First-principles data

Calculations on Fe$_2$Er$_2$Ge$_2$C (C2/m) with r²SCAN yield an E$_{form}$ of -0.59 eV/atom.

Calculations on Ba2Nb5O9 (P4/mmm) with r²SCAN yield an E$_{form}$ of -2.83 eV/atom.

With r²SCAN, we obtain for FeSe2 (Pbca) an E$_{form}$ of -0.27 eV/atom. Experiment gives FeSe2 (Pnnm) a formation enthalpy of -108.7 kJ/mol (powder, 298.15 K, assessed thermochemical data).

With r²SCAN, we obtain for Cs$_2$SiO$_4$H$_2$ (C2/c) an E$_{form}$ of -2.05 eV/atom.

With r²SCAN, we obtain for B6P (R-3m) an E$_{form}$ of -0.33 eV/atom. Experiment gives it a formation enthalpy of -129.7 kJ/mol (298 K, from white phosphorus; uncertainty up to 25 kcal/mol; assumed Debye temperature used, vapour equilibrium).

With r²SCAN, we obtain for A-site-ordered perovskite Ru$_4$Cu$_3$SrO$_{12}$ an E$_{form}$ of -1.29 eV/atom.

With r2SCAN+rVV10, we obtain for Ag2MgGeS4 (I-4) an E$_{form}$ of -0.64 eV/atom.

With r²SCAN, we obtain for Sr$_3$Rb$_2$I$_8$ (R$\bar{3}$m) an E$_{form}$ of -1.89 eV/atom.

Calculations on Ni2MnIn (Fm-3m) with r²SCAN yield an E$_{form}$ of -0.21 eV/atom. As measured, it has a formation enthalpy of -98 kJ/mol, or -0.254 eV per atom (give or take 0.021, by direct reaction calorimetry).

Calculations on Mn$_3$SiC (R$\bar{3}$m) with r²SCAN yield an E$_{form}$ of -0.09 eV/atom.

Calculations on Fe$_3$Li$_5$O$_8$ (Cmc2$_1$) with r2SCAN+U yield an E$_{form}$ of -1.82 eV/atom.

With r²SCAN, we obtain for Sr3Ni4Zn4 (I-43m) an E$_{form}$ of -0.20 eV/atom.

With r²SCAN, we obtain for RhB (P-6m2) an E$_{form}$ of -0.28 eV/atom.

Calculations on Al$_2$MgGeN$_4$ (Pmn2$_1$) with HSE yield an E$_{form}$ of -1.06 eV/atom.

With r2SCAN+U, we obtain for Cu$_6$LuO$_8$ (Fm$\bar{3}$m) an E$_{form}$ of -1.26 eV/atom.

Calculations on VNb$_2$C$_2$ (R$\bar{3}$m) with r²SCAN yield an E$_{form}$ of -0.56 eV/atom.